First-principles data

According to PET-OMat-S (machine-learned potential), Ta4Cr3 [I4/mmm] has an elastic stiffness c44 of 43.92 GPa, a Poisson's ratio νH in the Hill approximation of 0.370, a longitudinal sound speed in the polycrystalline material of 4.616 km s⁻¹, a vt (polycrystal) of 2.100 km s⁻¹ and a θD^el of 283.6 K. At the GGA-PBEsol level, Ga3AuO6 [P-1] (on the lattice of Sc3AuO6) shows an average nearest-neighbor distance ⟨dNN⟩ of 1.967 Å and a mean first-shell distance at the Ga site of 2.175 Å. At the r2SCAN+SOC level, Pd8SbP2 [C2/m] ((100)-plane biaxial strain: +1.5%) shows an electronic DOS in a window of about ±0.4 eV centered on the Fermi energy of 0.385 states/eV per atom. According to HSE, Ge2MnSe4 [C2/m] (spins parallel) has a calculated energy band gap of 0.00 eV. At the r²SCAN level, Mn2RuC6As6 [P-31m] (remark: not the ground state) shows a maximum spin magnetic moment on a single atom of 4.276 μ_B. At the HSE06+D3 level, Xe [P63/mmc] shows a calculated density of 3.027 g/cm³, an average nearest-neighbor distance ⟨dNN⟩ of 4.668 Å, a lattice parameter a of 4.668 Å, a length of lattice vector c of 7.632 Å and a shortest Xe nearest-neighbor distance of 4.668 Å. Experiment gives Xe (P63/mmc) a = 4.34 Å (film, 26 K). Experiment gives Xe (ccp, Fm-3m) a density of 3.66 g/cm³ (58 K). According to DD-RSH-CAM, C8H9NSe [P-1] (P = 0.5 GPa) has a calculated Eg^dir of 4.013 eV. At the AM05 level, AuCd2InSe4 [I-42m] (remark: without LO-TO splitting) shows a highest optical phonon frequency at Γ of 206 cm⁻¹. According to r2SCAN+D3(BJ), Cd5HgSTe5 [Pmm2] (remark: doubtful: it includes the strain energy of another functional's geometry) has a formation energy from the elements of -0.50 eV atom⁻¹. According to GGA-PBEsol, K2CaTa2O7 [I4/mmm] has a hole effective mass (harmonic mean over directions) of 1.903 mₑ, an arithmetic mean of the Voigt and Reuss shear moduli of 60.41 GPa, a Young's modulus (Voigt–Reuss–Hill average) of 152.5 GPa, an elastic stiffness c11 of 308.6 GPa and an elastic stiffness c12 of 50.85 GPa. According to Hartree-Fock, SnO2 [I-42d] has an elastic stiffness c33 of 32.89 GPa, an elastic stiffness c44 of 9.45 GPa, a Poisson's ratio νH in the Hill approximation of 0.209, a longitudinal sound speed in the polycrystalline material of 3.135 km s⁻¹, a vt (polycrystal) of 1.902 km s⁻¹ and a θD^el of 212.3 K. When SnO2 (P42/mnm) is measured, the Poisson's ratio is 0.29 (single crystal, Voigt-Reuss-Hill average of ultrasonic elastic constants) and the Debye temperature is 570 K. When SnO2 (cassiterite, P42/mnm) is measured, the longitudinal speed of sound is 6.95 km/s and the transverse speed of sound is 3.4 km/s (mean value for mineral). According to rVV10, C4H6O2 [P21/c] (at 1.5 GPa) has a calculated Eg^dir of 4.735 eV. According to r²SCAN, CaPd4O8 [R-3m] ((0001)-plane biaxial strain: -3%) has an atomic volume of 13.7 Å^3/atom. According to CHGNet 0.3.0+D3(BJ) (machine-learned potential), MgTa2O6 [C2/m] has an arithmetic mean of the Voigt and Reuss shear moduli of 37.66 GPa, a Young's modulus (Voigt–Reuss–Hill average) of 101.8 GPa, a Poisson's ratio νH in the Hill approximation of 0.352, a longitudinal sound speed in the polycrystalline material of 4.805 km s⁻¹, a vt (polycrystal) of 2.298 km s⁻¹ and a θD^el of 331.7 K. According to PET-MAD-S 1.6 (machine-learned potential), InGaWO6 [P-31c] (-0.5% uniaxial strain along [0001]) has a strain energy per atom of 0.126 meV/atom and a uniaxial tensile stress (negative in compression) of -0.734 GPa. According to GGA-PBEsol, Mg3Ga2O6 [R3m] has an atomic volume of 11.1 Å^3/atom. According to rVV10, CH3SiNO [Pnma] (-2% biaxial strain in the (001) plane) has a calculated energy band gap of 5.44 eV. According to GGA-PBEsol, ErV2 [P6/mmm] has a mean Fermi velocity ⟨vF⟩ of 1.293 10⁵ m/s, a spin polarization near EF of -55.26 %, an arithmetic mean of the Voigt and Reuss shear moduli of 32.07 GPa, a Young's modulus (Voigt–Reuss–Hill average) of 87.26 GPa, an elastic stiffness c11 of 169.9 GPa and an elastic stiffness c12 of 101.8 GPa. At the r²SCAN level, C15 CaRh2 shows a lowest ω_opt(Γ) (< 0 if imaginary) of 94.47 cm⁻¹. According to HSE06+D3, C6H18Cl4P2Si [P21/c] (at 0.5 GPa) has a longest H bond length in the first coordination shell of 1.091 Å and a dilatation ΔV/V of -3.687 %. According to r²SCAN, Al7As4Sb3 [R3] (uniaxial [0001] strain of +0.8%) has a CBM effective mass of 0.33 mₑ. At the vdW-DF-C09 level, GeBi2Te4 [R-3m] ((10-10)-plane biaxial strain: +2%) shows a hole effective mass (harmonic mean over directions) of 0.085 mₑ, a strain energy per atom of 5.534 meV/atom and a mean in-plane stress (negative in compression) of 1.359 GPa. At the GGA-PBEsol level, LuPtSi [I41md] shows a calculated density of 11.67 g/cm³, an average nearest-neighbor distance ⟨dNN⟩ of 2.571 Å, a lattice parameter a of 3.984 Å, a length of lattice vector c of 14.28 Å and a ⟨dNN⟩ (Lu site, 12-fold coordination) of 3.073 Å. At the OFR2 level, Y2Pt4InGa [P-3m1] shows an atomic volume of 19.1 Å^3/atom.